Calculated properties

Y<sub>3</sub>PdIn<sub>5</sub> [P-62m] (-0.75% uniaxial strain parallel to [1-100]) was studied in HISS, where its atomic volume equals 23.8 Å³ per atom.

Within rSCAN, elpasolite Cs<sub>2</sub>NaScCl<sub>6</sub> (under biaxial strain of +2% in the (001) plane) is found to have an atomic volume of 29.5 Å³ per atom.

Cd4Te3Se [P-43m] (+0.8% biaxial strain in the (001) plane) was studied in bond-order (force field), where its atomic volume equals 32.5 Å³ per atom.

In the lab, unstrained LiMnAs (P4/nmm) shows a volume of 18.72 Å³/atom (diffraction). Within PET-OMat-S (machine-learned potential), LiMnAs [P4/nmm] (under biaxial strain of +0.5% in the (100) plane) is found to have an atomic volume of 15.8 Å³ per atom.

Within r2SCAN, Ti2ReGa2 [P4/mbm] is found to have an atomic volume of 15.1 Å³ per atom.

Within MACE-MPA-0 (machine-learned potential), Y2Co6Al3B [P-6m2] (-3% uniaxial strain along [0001]) is found to have an atomic volume of 13.8 Å³ per atom.

Within HSE06, Hf<sub>2</sub>Ti<sub>2</sub>BiSb [I4mm] is found to have an atomic volume of 20.6 Å³ per atom.

Within LDA, FePb<sub>2</sub>C<sub>6</sub>As<sub>6</sub> [P-31m] is found to have an atomic volume of 19.7 Å³ per atom.

Within PBEsol, KReF<sub>6</sub> [Fm-3m] (+3% uniaxial strain parallel to [110]) is found to have an atomic volume of 22.9 Å³ per atom.

Within SevenNet-l3i5 (machine-learned potential), RuCoSi [P4/nmm] is found to have an atomic volume of 12.5 Å³ per atom.

Ag<sub>2</sub>CdZn<sub>3</sub>Ga<sub>2</sub>S<sub>8</sub> [P1] (external pressure of 2 GPa) was studied in SevenNet-l3i5+D3(BJ) (machine-learned potential), where its atomic volume equals 20.5 Å³ per atom.

Rb<sub>2</sub>ZnGeSe<sub>4</sub> [I-42m] was studied in r2SCAN, where its atomic volume equals 28.5 Å³ per atom.